First-principles data

Task: estimate the DFT (r2SCAN) result for Nb₃Lu₆C₈ [P3̄1m].
Answer: shear modulus 129 GPa and Young's modulus 309 GPa

Q: What does DFT (r2SCAN) give for Pt₂Os [Immm]?
A: The net magnetic moment is 0.0 μB/atom.

Task: estimate the DFT (r2SCAN) result for WZr₈Sc₃N₁₂ [C2/m].
Answer: volume 12 Å³/atom

Task: estimate the DFT (r2SCAN) result for CoMnSc [P4mm].
Answer: density 5.63 g/cm³, energy above competing phases 48 meV/atom, cohesive energy 4.19 eV/atom and states at Fermi level 0.40 per eV per atom

Q: What does LAK give for HfSc₂N₃ [P4/nmm]?
A: The volume is 12 Å³/atom.

Task: estimate the r2SCAN+rVV10 result for the (102̄) Cd₇Ca₈As₆Se₆ surface [Pm].
Answer: surface energy 0.6 J/m2

Task: estimate the DFT (r2SCAN) result for SnGeO₃ [P3̄1c].
Answer: density 5.15 g/cm³ and cohesive energy 4.80 eV/atom

Q: What does DFT (r2SCAN) give for Ga₂BeSiN₄ [Pc]?
A: The bulk modulus is 216 GPa.

Q: What does r2SCAN+U+rVV10 give for FeO₅Cl [C2/c]?
A: The volume is 13 Å³/atom.

Q: What does r2SCAN+rVV10 give for In₁₅MnTe₇Se₁₆Cl [Cm] (remark: the magnetic order is undecided)?
A: The largest atomic moment is 4.25 μB, the magnetisation is 0.04 T and the lead of parallel spins over the best other order is -0.2 meV per magnetic atom.

Q: What does DFT (r2SCAN) give for the (12̄0) ReMo₅CuCa₁₇O₃₆ surface [P1] (remark: may be polar)?
A: The surface energy is 0.8 J/m2.

Q: What does DFT (r2SCAN) give for the (10-12) surface of Bi3SeBr7 [P3m1]?
A: The surface energy is 0.1 J/m2.

Q: What does DFT (r2SCAN) give for MoKO₃ [Cmcm]?
A: The formation energy is -2.2 eV/atom.

Q: What does DFT (r2SCAN) give for PrGeBO₅ [P3₁] (remark: 4f moments left out)?
A: The net magnetic moment is 0.0 μB/atom.

Task: estimate the r2SCAN+rVV10 result for CdBi₂O₄ [R3̄m].
Answer: volume 18 Å³/atom
In experiments on CdBi2O4 (I41/amd), the volume is 17.49 Å³/atom (293 K, diffraction).

Q: What does DFT-PBEsol give for Ca2PaB6C6 [Pbam] (remark: the magnetic order is undecided)?
A: The net magnetic moment is 0.0 μB/atom.